Simulation summary

* MnVSiO4 (space group Imma): r²SCAN+U magnetic moment per atom 0.00 μB/atom
* Hg2AuTe2F (space group Pm): r²SCAN+D4 magnetic moment per atom 0.00 μB/atom
* Li2CaGe (space group P6_3mc): HSE06 hybrid DFT V/N 21.1 A^3/atom
* V3SbH4 (space group P4/mmm): r2SCAN meta-GGA ρ_calc 5.84 g/cc, energy relative to competing phases 106 meV atom⁻¹, cohesive energy Ec 3.41 eV atom⁻¹, Fermi-level density of states 0.39 per eV per atom
* stannite Cu2ZnSiS4 (space group I-42m): r2SCAN meta-GGA ρ_calc 4.05 g/cc, energy relative to competing phases 5 meV atom⁻¹, cohesive energy Ec 3.89 eV atom⁻¹ [experimental value: Cu2ZnSiS4 (orthorhombic wurtz-stannite, Pmn21): density 3.97 g/cm³ (calculated from X-ray cell)]
* Gd3CoAl3Ge2 (space group P-62m): r2SCAN meta-GGA magnetic moment per atom 0.00 μB/atom
* epsilon-molybdenum(VI) oxide: r²SCAN+D4 magnetic moment per atom 0.00 μB/atom
* Nb5Ni2Os11 (space group Cmmm): r2SCAN meta-GGA V/N 14.7 A^3/atom
* bismuth zinc titanate (space group R3): HSE06 hybrid DFT magnetic moment per atom 0.00 μB/atom
* UIr2BeSi (space group P4/nmm): r2SCAN meta-GGA E_form -0.84 eV atom⁻¹
* FePt2AuO6 (space group Cmmm): r²SCAN+U V/N 11.7 A^3/atom
* lithium aluminum oxide (space group I4_1/amd): r²SCAN0 E_form -3.00 eV atom⁻¹ [experimental value: LiAlO2 (P41212): formation enthalpy -1190 kJ/mol (298 K, Kubaschewski's thermochemical tables)]